Calculated properties

At the DFT-r2SCAN level, an IrSn4(100) slab in P4/nbm, #125 (film 9.5 angstroms in thickness) shows a work function Φ of 4.33 eV. According to DFT-r2SCAN, a HfNb2B4(100) slab in Immm, #71 (film 7.9 angstroms in thickness) has a work function Φ of 4.02 eV. According to DFT-PBEsol, the (001) surface of V4AgTe8 in F-43m (16.3 Å film) has a work function Φ of 4.95 eV. According to r2SCAN+D3(BJ), a two-dimensional crystal of AgGeSeS2 in C2/m, #12 (1 monolayer) has a work function Φ of 5.70 eV. According to DFT-PBEsol, a NbPtAu(001) slab in Cmcm, #63 (film 4.6 angstroms in thickness) has a work function Φ of 4.90 eV. According to optB86b-vdW, a NbWGe4(110) slab in C2/m, #12 (film 12.4 angstroms in thickness) has a work function Φ of 4.93 eV. At the rev-vdW-DF2 level, a two-dimensional crystal of tin sesquiselenide in P-3m1, #164 (2-layer stack) shows a work function Φ of 5.15 eV. Experimentally, Ir (Fm-3m) has a work function of 5.27 eV (thermionic). According to DFT-HSE06, an iridium(0001) slab in R-3m, #166 (film 13.3 angstroms in thickness) (remark: doubtful) has a work function Φ of 5.42 eV. At the HISS level, a Hf2WIrO8(100) slab in Cmm2, #35 (film 10.2 angstroms in thickness) (remark: doubtful: the run may have ended in a false, metastable or unconverged electronic or spin state) shows a work function Φ of 6.28 eV. At the DFT-PBEsol level, a Mo2Ni(101) slab in I4/mcm, #140 (film 7.4 angstroms in thickness) shows a work function Φ of 4.68 eV. According to HSE03, the (100) surface of CoNbGe2 in P4/nmm (12.9 Å film) has a work function Φ of 4.44 eV. According to DFT-HSE06, an Y6Rh5Cu(010) slab in Cmmm, #65 (film 21.5 angstroms in thickness) has a work function Φ of 3.42 eV. According to DFT-r2SCAN, a slab model of the (111) surface of La6In2N (around 12 Å in thickness, indices relative to the ordered structure's axes) has a work function Φ of 2.96 eV. According to BEEF-vdW, the (11-20) surface of ScPtNiGa in P-6m2 (4.1 Å film) has a work function Φ of 4.48 eV. At the r2SCAN+rVV10 level, the (110) surface of FeSi in Pm-3m (17.4 Å film) shows a work function Φ of 5.05 eV. According to SOGGA, a (110) film of TiTaWAl (about 12 Å thick, with Ga for the outermost Al) has a work function Φ of 4.81 eV. At the HSEsol level, a slab model of the (100) surface of RuRh8 (~8 Å slab cut parallel to the {110} planes of the cubic parent structure) shows a work function Φ of 4.37 eV. In the lab, PdCoO2 (R-3m) shows a work function of 7.8 eV (single crystal, (0001) face, scanning tunnelling microscopy). At the DFT-PBEsol level, a delafossite PdCoO2(11-20) slab in R-3m, #166 (film 5.6 angstroms in thickness) shows a work function Φ of 4.72 eV. At the SG4 level, a Sc3Pt2Ag3(10-10) slab in P-62m, #189 (film 6.3 angstroms in thickness) shows a work function Φ of 3.52 eV. At the DFT-r2SCAN level, an IrRh(110) slab in Pmmn, #59 (film 8.8 angstroms in thickness) shows a work function Φ of 5.36 eV. At the r2SCAN+rVV10 level, a Ca5RhPd4(110) slab in P4/mmm, #123 (film 9.9 angstroms in thickness) shows a work function Φ of 3.12 eV. At the vdW-DF-cx level, a PtPd5GeSi2(010) slab in Amm2, #38 (film 22.3 angstroms in thickness) shows a work function Φ of 4.81 eV. At the vdW-DF3-opt1 level, a Pd3Ag4(100) slab in Immm, #71 (film 7.0 angstroms in thickness) shows a work function Φ of 4.84 eV. At the r2SCAN+SOC level, a WRu2Si(110) slab in P4/mmm, #123 (film 4.0 angstroms in thickness) shows a work function Φ of 4.75 eV.